DFT results

* Na1 O3 Ta1 [R-3]: r2SCAN formation enthalpy -2.87 eV atom⁻¹; vs experimental value: Na1 O3 Ta1 (orthorhombic perovskite, Pnma): formation enthalpy -1378 kJ/mol (powder, 298 K, oxide melt solution calorimetry with thermochemical cycle)
* Ag1 In1 Sn1 Te4 [I-4]: SCAN (remark: doubtful: it includes the strain energy of another functional's geometry) formation enthalpy -0.23 eV atom⁻¹
* AuRhCu2 [P4/mmm]: OFR2 formation enthalpy 0.06 eV atom⁻¹
* C2 Hf4 P1 Sb1 [P-6m2]: LDA formation enthalpy -1.03 eV atom⁻¹
* Hf1 Mo1 Ni1 Ti1 [P4mm]: LDA (remark: doubtful: it includes the strain energy of another functional's geometry) formation enthalpy -0.26 eV atom⁻¹
* AcScTeO6 [P312]: revTPSS formation enthalpy -2.54 eV atom⁻¹
* Al3 Cu2 [P-3m1]: LDA formation enthalpy -0.20 eV atom⁻¹
* Ag1 Rh2 Zn3 [Cmmm]: PBEsol formation enthalpy -0.33 eV atom⁻¹
* V1 Zn1 Zr2 [P4/mmm]: PBEsol formation enthalpy -0.06 eV atom⁻¹
* Ba2 Fe1 Li1 [R3m]: MACE-MPA-0 (machine-learned potential) formation enthalpy 0.44 eV atom⁻¹
* TaWMo2As4 [Pmm2]: PET-MAD-S 1.6 (machine-learned potential) formation enthalpy -0.25 eV atom⁻¹
* As1 Cs2 In1 [Amm2]: optB88-vdW formation enthalpy -0.54 eV atom⁻¹
* La2 Se1 Sn1 [R-3m]: HSE06 (remark: doubtful: it includes the strain energy of another functional's geometry) formation enthalpy -1.53 eV atom⁻¹
* Fr1 Na2 O4 Ta1 [I-42m]: r2SCAN formation enthalpy -2.40 eV atom⁻¹
* B1 Br1 Cl1 I1 [P21/m]: SCAN+rVV10 formation enthalpy -0.74 eV atom⁻¹
* Ge1 K1 P1 [P63mc]: PET-OMAD-S (machine-learned potential) formation enthalpy -0.32 eV atom⁻¹
* C5 Ge1 Si4 [Imm2]: HSE06 formation enthalpy -0.17 eV atom⁻¹
* Cu1 Ni1 Sb1 [P4/nmm]: HSE06 formation enthalpy -0.16 eV atom⁻¹
* Ba1 Sr1 [P-6m2]: BLYP formation enthalpy 0.07 eV atom⁻¹
* Pt2Mo-type MoNi2: PBEsol formation enthalpy -0.11 eV atom⁻¹
* HfAuMg2 [F-43m]: HSE06 formation enthalpy -0.19 eV atom⁻¹
* InNbO4 [P2/c]: PBEsol formation enthalpy -2.35 eV atom⁻¹
* C1 N3 Nb1 Zr3 [Pmm2]: HSE06 formation enthalpy -1.52 eV atom⁻¹
* Al5 Nb3 [Cmmm]: GAM formation enthalpy -0.33 eV atom⁻¹
* As1 Ga1 In3 N2 Sb1 [Cm]: LDA (remark: doubtful: it includes the strain energy of another functional's geometry) formation enthalpy -0.05 eV atom⁻¹
* Au2 Cs2 K1 P2 Rb1 [Pm]: LDA formation enthalpy -0.50 eV atom⁻¹
* Rb2SnF2Cl4 [C2/m]: PBEsol formation enthalpy -1.95 eV atom⁻¹
* Al2 Cu1 Ga1 [Cmcm]: r2SCAN+rVV10 formation enthalpy -0.02 eV atom⁻¹
* SrP4 [P21/c]: PET-MAD-S 1.6 (machine-learned potential) formation enthalpy -0.59 eV atom⁻¹
* Ir1 La1 P1 [P63/mmc]: PBEsol formation enthalpy -1.16 eV atom⁻¹
* Cu2 V1 [P6/mmm]: HSE06 (remark: doubtful: it includes the strain energy of another functional's geometry) formation enthalpy 0.16 eV atom⁻¹
* NiAs-type CrSe [P63/mmc]: MACE-MPA-0 (machine-learned potential) (remark: not the ground state) formation enthalpy -0.29 eV atom⁻¹